hybrid DFT (HSE06) gives Fe2Si in P-62m a calculated bandgap of 0.00 eV.
DFT (LDA) gives Ti3PN in Cmcm (remark: doubtful: it includes the strain energy of another functional's geometry) an enthalpy of formation of -1.70 eV atom⁻¹.
hybrid DFT (HSE06) predicts that AgCd2GaS4 in I-42m has a V/N of 23.6 Å3/atom. In the lab, AgCd2GaS4 (Pmn21) shows a volume of 23.30 Å³/atom (293 K, diffraction).
SG4 gives a (110) film of Mg3Zn2In (about 9 Å thick (on the ordered crystal's own axes), with Ag for the outermost Mg) a work function Φ of 3.97 eV.
HISS predicts that the (100) surface of Ba2HfSe4 in I4/mmm (7.7 Å film) (remark: doubtful: it includes the strain energy of another functional's geometry) has a surface energy γ of 0.48 J/m^2.
r2SCAN+D3(BJ)-ATM predicts that a neutral Mg-on-Sr antisite in BaSrMgTaO6 in F-43m (40-atom cell, from the pure elements) has a formation energy E_f of 2.83 eV.
r2SCAN+D3(BJ)-ATM gives a neutral Cl vacancy (site 5 of 5) in La2Cl5At in Pm (32-atom cell) a net magnetic moment of the simulation cell (spin only) of 1 Bohr magnetons and a largest on-site spin moment of 0.167 Bohr magnetons.
DFT-PBEsol gives a neutral Sc vacancy in Sc6ZrS8 in Fm-3m (30-atom cell, from the pure elements) a formation energy E_f of 2.14 eV.
DFT-PBEsol predicts that the (11-20) face of NaFeH3 in P63/mmc (film 7.5 angstroms in thickness) has a work function Φ of 3.43 eV.
rVV10 predicts that the neutral bromine vacancy (V(Br)) (2-fold site) in RbTaSBr4 in C2 (28-atom supercell) (remark: doubtful: the moment doesn't fit the electron count, so bands are partly filled on this k-mesh) has a net magnetic moment of the simulation cell (spin only) of 0.894 Bohr magnetons and a largest on-site spin moment of 0.280 Bohr magnetons.
DFT-PBEsol predicts that a (001) film of HfTi2VO8 (slab thickness of about 10 Å, surface indexed in the ordered cell) has an electronic density of states near the Fermi level (within about 0.2 eV) of 0.275 states/eV per atom, a spin polarization near the Fermi level of 98.22 % and a largest on-site spin moment of 0.659 Bohr magnetons.
DFT-PBEsol gives bismuth incorporated on the tin sublattice (Bi(Sn)) in Cd2HfSnO6 in R3 (substitution level 1/4) an energy of substitution of 2.75 eV.
r2SCAN+SOC gives Hf3ZrN2 in P-3m1 an electronic density of states near the Fermi level (within about 0.4 eV) of 0.599 states/eV per atom.
TASK gives the (010) face of Hf2NbWC4 in C2/m (film 7.9 angstroms in thickness) an electronic density of states near the Fermi level (within about 0.2 eV) of 0.316 states/eV per atom.
DFT (r2SCAN) predicts that a neutral boron interstitial defect (B(i)) in Au4In10Bi in P-1 (30-atom supercell) has a greatest distance moved by any host atom of 1.153 Å.
DFT (r2SCAN) gives a sheet of Mo2S3Te a unit cell dimension a of 3.274 Å, a cell length b of 5.637 Å and a geometric thickness (center to center of the outermost atoms) of 3.478 Å.
SOGGA gives the neutral titanium vacancy (V(Ti)) in TiCo2Pt in P4/mmm (vs. pure elements, 32 atoms/cell) (remark: doubtful: it includes the strain energy of another functional's geometry) a formation energy E_f of 4.75 eV.
DFT-PBEsol predicts that Y2Ni2Se in R-3m has an isotropic aggregate V_S of 2.403 km/s and a Θ_D (elastic) of 297.3 K.
HSEsol gives the (110) face of MgAgBi in F-43m (film 11.7 angstroms in thickness) a work function Φ of 4.20 eV.
hybrid DFT (HSE06) gives the neutral platinum vacancy (V(Pt)) (site 3 of 3) in La2ScPt4Ga3 in P-4m2 (30-atom supercell) an electronic density of states near the Fermi level (within about 0.4 eV) of 0.551 states/eV per atom.
DFT (r2SCAN) gives the (110) face of alpha-ZrSi in Pnma (film 5.0 angstroms in thickness) a surface energy γ of 1.89 J/m^2.
hybrid DFT (HSE06) gives the (11-20) surface of PtNiO2 in R-3m (8.5 Å film) (remark: not the ground state) an electronic density of states near the Fermi level (within about 0.2 eV) of 0.216 states/eV per atom, a spin polarization near the Fermi level of 64.90 % and a largest on-site spin moment of 1.533 Bohr magnetons.
DFT (r2SCAN) predicts that Ca3BiO6 in R-3 has an electronic density of states near the Fermi level (within about 0.4 eV) of 0.999 states/eV per atom.
DFT-PBEsol gives Ca3Hf2SnN6 in C2/m a V/N of 12.9 Å3/atom.
DFT-PBEsol predicts that hexagonal perovskite Ba5Ta4O15 has a V/N of 14.1 Å3/atom. In experiments on it, the volume is 14.23 Å³/atom (diffraction).
r2SCAN+rVV10 predicts that CoGa2Al6 in P-62m has a V/N of 15.5 Å3/atom.
HSE06+D3(BJ) predicts that aluminum incorporated on the tin sublattice (Al(Sn)) (site 2 of 2) in Ti2Sn3Se10 in P-1 (substitution level 1/6) has an electronic density of states near the Fermi level (within about 0.4 eV) of 0.252 states/eV per atom.
DFT (r2SCAN) predicts that MoNi7 in Amm2 has a unit cell dimension a of 4.065 Å, a cell length b of 5.002 Å, a unit-cell parameter c of 8.662 Å, a D_calc of 9.558 g/cm³, a mean nearest-neighbour (NN) spacing of 2.478 Å and an average distance from Mo to its 12 nearest neighbors of 2.504 Å.
DFT-PBEsol predicts that a neutral gallium-on-antimony antisite (Ga(Sb)) (site 3 of 4) in InGa6P3Sb4 in Cm (42-atom supercell) has a calculated gap between the highest occupied and lowest unoccupied levels of 0.000 eV.
hybrid DFT (HSE06) predicts that cadmium incorporated on the gold sublattice (Cd(Au)) in Rb4Au2SbBi in Amm2 (substitution level 1/8) (remark: doubtful: it includes the strain energy of another functional's geometry) has an energy of substitution of 1.18 eV.
DFT-PBEsol gives the (11-20) face of Lu2O2Se in P63/mmc (film 3.7 angstroms in thickness) an EA of 3.33 eV.
optB88-vdW predicts that a neutral hydrogen interstitial defect (H(i)) in Ru3Sn2S2 in R-3m (vs. pure elements, 28 atoms/cell) (remark: doubtful: it includes the strain energy of another functional's geometry) has a formation energy E_f of 0.26 eV.